Simulation summary

r²SCAN run on Mg2RuPt9 (P4/mmm), iridium replacing platinum (site 3 of 4), on 1 of 18 sublattice sites finished: density of electronic states g(E) within roughly 0.4 eV on either side of the Fermi level = 0.897 states/eV per atom
HSEsol run on KGdPdO3 (C2/m), (100) slab, film thickness 6.3 Å finished: electron affinity = 1.92 eV
r²SCAN run on In7P2As4Sb (R3m), neutral vacant indium site (site 1 of 7), 42-atom simulation cell finished: average displacement of first-nearest-neighbor atoms away from the defect site = -0.088 Å, largest atomic shift in the host crystal = 0.403 Å
HSE06 run on Sr2AsBr (I4_1/amd) finished: c44 = 16.31 GPa, polycrystalline Poisson's ratio ν (Hill average) = 0.222, aggregate compressional wave velocity V_P = 3.650 km/s, v_t (polycrystal) = 2.181 km/s, Debye temperature from elastic constants = 224.1 K
HISS run on SrCa2In2Ge (Cmcm) finished: density of electronic states g(E) within roughly 0.4 eV on either side of the Fermi level = 0.316 states/eV per atom
HSE06 run on TaNb5C3 (R3) finished: density of electronic states g(E) within roughly 0.4 eV on either side of the Fermi level = 0.263 states/eV per atom
r²SCAN run on Cd4ZnS4Te (I-4m2) finished: formation energy per atom = -0.76 eV per atom
SCAN+rVV10 run on Mg2Ag4Ga2OF13 (Pm), far pair finished: calculated largest E_g near the Fermi energy = 1.683 eV, calculated energy of the lowest unoccupied state relative to the highest occupied state = 0.132 eV
r2SCAN+rVV10 run on Ni2AuInSb (P3m1), (11-20) slab, film thickness 8.5 Å finished: calculated band gap = 0.00 eV
rev-vdW-DF2 run on In3Se (R-3m), (11-20) slab, film thickness 7.8 Å finished: workfunction = 4.13 eV
OFR2 run on NbRh (P4/mmm), tantalum replacing rhodium, on 1 of 16 sublattice sites finished: density of electronic states g(E) within roughly 0.4 eV on either side of the Fermi level = 0.803 states/eV per atom
PBEsol run on Rh2CuAl3 (P4/mmm), (101) slab, film thickness 11.2 Å finished: workfunction = 4.19 eV
r2SCAN+D3(BJ) run on P2S5 (C2/c) finished: a-axis lattice constant = 12.12 Å, lattice parameter b = 6.321 Å, c = 9.347 Å
PET-OMat-S (machine-learned potential) run on LaCoIrGe2 (I-4m2) finished: minimum optical phonon frequency ω_min at the Γ point (imaginary modes negative) = 105.3 1/cm
PET-MAD-S 1.6 (machine-learned potential) run on η-AuSn4 (Ccce) finished: average volume per atom = 25.6 Å3/atom [measured: AuSn4 (Aea2): volume 24.84 Å³/atom (diffraction)]
mBEEF run on ZrAuCu (I4mm) finished: density of electronic states g(E) within roughly 0.2 eV on either side of the Fermi level = 0.516 states/eV per atom, avg. Fermi velocity v_F = 2.296 10⁵ m/s
PBEsol run on Ti2CN (P3m1), vanadium replacing titanium (site 6 of 6), on 1 of 24 sublattice sites finished: substitution energy = 1.61 eV
PBEsol run on InAl4PSb4 (I-4), (100) surface, 19.2 Å film finished: electron affinity = 4.31 eV
HSE06 run on CsRbLa2O4 (P-6m2), (11-20) slab, film thickness 9.3 Å finished: surface energy = 0.63 J m-2
LDA run on Ta2Nb3Ge (Cmmm) (remark: doubtful: it includes the strain energy of another functional's geometry) finished: formation energy per atom = -0.13 eV per atom
PBEsol run on cubic perovskite SrTiO3 finished: a-axis lattice constant = 3.891 Å [measured: a = 3.92 Å (perovskite, cubic or pseudocubic cell)]
DD-r2SCANH run on Mg2ZrTiO6 (R3) finished: calculated band gap = 6.14 eV
PET-OMat-S (machine-learned potential) run on Ni3CuAl2 (P4/mmm), neutral vacant nickel site (next to 8 Al and 6 Ni), 24-atom simulation cell, with respect to the elemental phases finished: formation energy E_f = 1.43 eV
SG4 run on PbSnSeTe (Pmm2) finished: average volume per atom = 29.5 Å3/atom
v2-sregTM run on NbCo4Ni (F-43m), neutral niobium-on-nickel antisite defect, 24-atom simulation cell (remark: doubtful) finished: cell spin magnetic moment = 20.23 μ_B
optPBE-vdW run on SrMnSi, slab cut parallel to the (100) plane, around 10 Å in thickness, indices relative to the ordered structure's axes, outermost Sr exchanged for La (remark: doubtful) finished: density of electronic states g(E) within roughly 0.2 eV on either side of the Fermi level = 0.779 states/eV per atom, spin polarization P close to the Fermi level = -12.56 %, maximum local spin moment = 1.946 μ_B
PBEsol run on Ga2Se2Te (I4_1md), antimony replacing tellurium, on 1 of 6 sublattice sites finished: calculated energy of the lowest unoccupied state relative to the highest occupied state = 0.324 eV
HSE06 run on CsInBr3 (P-1) finished: calculated band gap = 3.64 eV
SG4 run on Ag8Ga (I4/mmm), (100) slab, film thickness 8.5 Å (remark: doubtful: it includes the strain energy of another functional's geometry) finished: surface energy = 1.18 J m-2
r2SCAN+D3(BJ)-ATM+SOC run on Ba2LaHfO6 (C2/m), zirconium replacing hafnium, on 1 of 4 sublattice sites (remark: doubtful: it includes the strain energy of another functional's geometry) finished: substitution energy = 0.28 eV
r²SCAN run on Pd8AuSn2 (Immm), (001) surface, 6.0 Å film finished: density of electronic states g(E) within roughly 0.2 eV on either side of the Fermi level = 0.787 states/eV per atom
HSE06 run on Pt4Ni (I4/m), (110) slab, film thickness 4.3 Å (remark: doubtful: it includes the strain energy of another functional's geometry) finished: surface energy = 2.13 J m-2